Calculations on tetragonal tungsten molybdenum oxide (WMoO$_{6}$) (P4mm, no. 99) (biaxial ε$_{∥}$ = +2%, (001) plane) with LDA yield a volume of 14.0 Å³ per atom.
With GW (G₀W₀@PBE), we obtain for cubic CaF$_{2}$ (calcium fluoride) (Fm-3m, no. 225) a calculated smallest direct gap of 10.99 eV. When it is measured, the smallest direct gap is 12.1 eV (far-UV reflectance).
With PBE, we obtain for orthorhombic B$_{3}$N$_{2}$P (Imm2, no. 44) a formation energy of -0.51 eV per atom.
With PBEsol, we obtain for cubic Br$_{3}$ClNa$_{4}$ (Pm-3m, no. 221) (+2% biaxial (001) strain at constant perpendicular cell length) an electron effective mass of 0.33 electron masses.
With PBEsol, we obtain for ZrCr2N3 (P-3m1) a density of states within about 0.2 eV of the Fermi level of 0.377 states/eV per atom and a spin polarisation near the Fermi level of 18.13 %.
Calculations on orthorhombic Al$_{3}$AsP$_{2}$ (Imm2, no. 44) with PET-OMat-S (machine-learned potential) yield an elastic Debye temperature of 472.3 K.
Calculations on orthorhombic Pb$_{4}$S$_{2}$SeTe (Cmmm, no. 65) (+2% uniaxial deformation along [010], cell otherwise fixed) with PBE yield an energy relative to the unstrained cell of 4.058 meV/atom and a uniaxial stress, positive in tension of 2.049 GPa.
With rev-vdW-DF2, we obtain for trigonal AsClHgTl (P3m1, no. 156) (at p = 2 GPa) a density of 7.294 g/cm³, a mean distance to the nearest neighbour of 2.764 Å and a mean distance from the Hg site to its 3 nearest neighbours of 2.764 Å.
Calculations on tetragonal thorium cobalt germanide (ThCo$_{2}$Ge$_{2}$) (P4/nmm, no. 129) (↑↓↑↓ spin stacking of (110) planes) with LDA (remark: doubtful) yield a largest spin moment on one atom of 0.029 μB.
Calculations on monoclinic As$_{5}$Ga$_{6}$P (Cm, no. 8) (biaxial ε$_{∥}$ = -1.5%, (001) plane) with PBE yield a longest distance from Ga to its first shell of neighbours of 2.488 Å and a strain normal to the (001) plane of 0.641 %.
Calculations on ScZnTl (P63/mmc) with PBE yield a formation energy of -0.16 eV per atom.
Calculations on orthorhombic CaCO$_{3}$ (calcium carbonate) (Ama2, no. 40) (at p = 2.5 GPa) with PET-OMat-S (machine-learned potential) yield a volume of 12.3 Å³ per atom. As measured, CaCO3 (Ama2) at ambient pressure has a volume of 12.22 Å³/atom (diffraction).
Calculations on orthorhombic intermetallic Ca$_{2}$AgSn (Amm2, no. 38) (biaxial ε$_{∥}$ = -1.2%, (100) plane) with PBEsol yield a longest distance from Sn to its first shell of neighbours of 3.201 Å and a strain normal to the (100) plane of 0.791 %.
With r2SCAN+rVV10, we obtain for TaMoS3Te (P3m1) a density of states within about 0.2 eV of the Fermi level of 0.438 states/eV per atom.
Calculations on trigonal Al$_{2}$AsGa$_{6}$P$_{7}$ (P3m1, no. 156) with r2SCAN+rVV10 (remark: doubtful: it includes the strain energy of another functional's geometry) yield a formation energy of -0.53 eV per atom.
Calculations on Ta2Mo4CN5 (P3m1) (+2% biaxial strain in the (0001) plane) with PBE yield a volume of 10.8 Å³ per atom.